Computed values

orthorhombic LFP in Pnma was studied in r2SCAN+U (remark: without scattering by spins), where its lattice thermal conductivity along a at 300 K by the Boltzmann equation in r2SCAN+U equals 2.34 W/(m K), its lattice thermal conductivity along b at 300 K by the Boltzmann equation in r2SCAN+U equals 4.19 W/(m K), its lattice thermal conductivity along c at 300 K by the Boltzmann equation in r2SCAN+U equals 3.26 W/(m K), its lattice thermal conductivity in its best direction at 300 K by the Boltzmann equation in r2SCAN+U equals 4.19 W/(m K) and its mean lattice thermal conductivity with one isotope of each element at 300 K by the Boltzmann equation in r2SCAN+U equals 3.29 W/(m K). Within r²SCAN, the (11-22) surface of hexagonal Sn4Ga2Mn6Th in P6/mmm is found to have a work function of 3.92 eV. HfSe2 in P-3m1 was studied in HSE06+D3, where its theoretical least direct gap equals 2.06 eV, its density equals 7.86 g/cm³ and its energy above competing phases equals -169 meV/atom. In the lab, it shows a smallest direct gap of 2.02 eV (1T, reflectivity) and a density of 7.46 g/cm³. monoclinic V2Mg2CuO8 in P2_1/c was studied in HSE06, on the structure from r2SCAN+U, of the electrons alone, at long wavelengths, where its birefringence equals 0.099 and its refractive index equals 1.966.